GW (G0W0@r²SCAN) gives 27R-carborundum (R3m) (+3% uniaxial strain along [1-100]) a calculated smallest direct gap of 4.050 eV. When unstrained SiC (3C, F-43m) is measured, the smallest direct gap is 6.0 eV (298 K).
r²SCAN+SOC gives chalcopyrite ZnSiAs2 (I-42d) a volume of 21 Å³/atom.
PBEsol predicts that CaCo₃B₂ (P6/mmm) has an elastic constant C33 of 356.9 GPa, an elastic constant C44 of 136.5 GPa, a Drude plasma energy (mean over directions) of 3.226 eV, a Drude plasma energy (in the basal plane) of 2.884 eV, a Drude plasma energy (along c) of 3.818 eV and a resistivity times mean free path, ρλ (mean over directions) of 18.70 10⁻¹⁶ Ω m².
GW (G0W0@PBE) gives rhombohedral BaTiO3 (R3m) (at 4 GPa) a calculated band gap of 3.6 eV. Measurements on BaTiO3 (perovskite, P4mm) at ambient pressure find a band gap of 3.22 eV.
r2SCAN predicts that CsI₂ (C2/m) (+2% biaxial strain in the (100) plane, other dimensions held) has a calculated smallest direct gap of 1.926 eV.
r2SCAN gives K₂MgH₃F (Immm) (at 6 GPa) a static dielectric constant of 6.
AM05 gives α-VIr a volume of 13 Å³/atom. Experiment gives it a volume of 13.67 Å³/atom (diffraction).
HSE06+D3 gives BeZnI₄ (I222) a calculated band gap of 4.3 eV.
PET-OMat-S (machine-learned potential) gives CsRbTl₂Hg₂S₄ (P2) (+0.5% biaxial strain in the (001) plane) a volume of 39 Å³/atom.
vdW-DF2 gives CdPbGePAs (P1) a density of states within about 0.4 eV of the Fermi level of 0.257 states/eV per atom.
PET-OMat-S (machine-learned potential) gives Cd₅ZnSe₆ (P3m1) a volume of 29 Å³/atom.
HSE06 gives Cs2PtH6 (Fm-3m) a volume of 20 Å³/atom.
r2SCAN gives La₂InS₄Cl (C2/m) a mean distance from La to its 3 nearest neighbours of 2.894 Å.
PET-OMat-S (machine-learned potential) gives WVC₂ (Amm2) (remark: without LO-TO splitting) a highest zone-center phonon of 746 cm-1.
r2SCAN gives RbKS5 (Cm) (at 3 GPa) (remark: without LO-TO splitting) a highest zone-center phonon of 500 cm-1.
r2SCAN gives SrTaO2 (C2/m) a formation energy of -2.0 eV/atom.
LAK gives KNa₂SbO₄ (I-42m) a volume of 16 Å³/atom.
PBEsol predicts that K₂GaCl₅ (I4mm) has a formation energy of -1.6 eV/atom.
r2SCAN predicts that MoRuNi₂ (I-4m2) has a volume of 12 Å³/atom.
HSE06 gives MgZnSe₂ (Pmn2₁) (remark: doubtful: it includes the strain energy of another functional's geometry) an energy of mixing from MgSe and ZnSe in the P42/mnm structure of 11.96 meV/atom.
LDA gives L12 AuCu₃ a formation energy of 0.0 eV/atom. When it is measured, the formation enthalpy is -29 kJ/mol (320 K).
MS2 gives HfZr₂Ga₃Al₆ (Fmmm) a calculated band gap of 0.0 eV.
r²SCAN50 gives C₅N₄ (R3c) a calculated smallest direct gap of 10.67 eV.
HSE06 predicts that BeCdZnS₃ (Cm) has a calculated band gap of 2.9 eV.
PBEsol gives Ti₆GaAs₂ (P-62m) a formation energy of -0.8 eV/atom.
HSE06 predicts that Y₃CoAl₃Si₂ (P-62m) has a volume of 19 Å³/atom.
r2SCAN gives Mo3TiC2Sn2 (P3m1) a density of states within about 0.2 eV of the Fermi level of 0.505 states/eV per atom.
HSE06 gives V₅Au (Cmmm) a volume of 14 Å³/atom.
HSE06+D3(BJ) gives WTi₃SSe₇ (P3m1) (on the lattice of WMo3SSe7) (remark: doubtful) a calculated smallest direct gap of 0.907 eV.
LDA gives MgNb₂B₆ (P6/mmm) a formation energy of -0.6 eV/atom.
HSE06 gives Rb₂SeF₄Br₂ (I4/mmm) a calculated smallest direct gap of 2.788 eV.
SOGGA gives Ga₄AlAsBi₄ (R3m) a calculated band gap of 0.0 eV.